tetragonal Zr4Sr3BaO12 (P-42m, #111), +1% biaxial strain in the (001) plane, other dimensions held by PBE0 => calculated direct band gap 5.796 eV
cubic IrMoTaSc (F-43m, #216) by HSE06 (remark: without LO-TO splitting) => highest-frequency Γ mode without LO–TO splitting 275 1/cm
hexagonal NiCo7 (P-6m2, #187), on the lattice of Co7Pd by GGA-PBEsol => magnetic moment 1.48 μ_B/atom
defect chalcopyrite cadmium aluminum selenide by SevenNet-0+D3(BJ) (machine-learned potential) => mean atomic volume 25.2 Å³/atom; vs measured: volume = 25.20 Å³/atom (diffraction)
rhombohedral Cu3NiCo4 (R-3m, #166), +0.5% biaxial strain in the (10-10) plane by EAM (force field) => elastic strain energy 0.461 meV atom⁻¹, average in-plane stress (σ_xx + σ_yy)/2 (tensile > 0) 1.296 GPa
tetragonal Sn2Mn2La (I4/mmm, #139) by LDA (remark: not the ground state) => DOS within ~0.2 eV of E_F 1.213 states/eV per atom, spin polarization near the Fermi level -27.54 %, largest local spin magnetic moment μ_spin 3.027 Bohr magnetons, spin-orbit-induced magnetic anisotropy energy (positive for an easy axis) 0.121 meV atom⁻¹, magnetocrystalline anisotropy energy density (positive for an easy axis) 0.865 MJ/m³, local orbital moment on the most magnetic species 0.038 Bohr magnetons
tetragonal MgBaTe2 (P4/mmm, #123) by PET-OMAD-S (machine-learned potential) => elastic stiffness constant C44 10.95 GPa, Poisson's ratio from the Hill-averaged bulk and shear moduli 0.290, polycrystalline longitudinal elastic wave velocity v_l 3.632 km s⁻¹, polycrystalline transverse sound velocity 1.975 km s⁻¹, elastic Debye temperature θ_D 199.9 K
rhombohedral PdMoGe2Si2 (R-3m, #166) by r²SCAN-L (remark: doubtful: it includes the strain energy of another functional's geometry) => heat of formation 0.14 eV/atom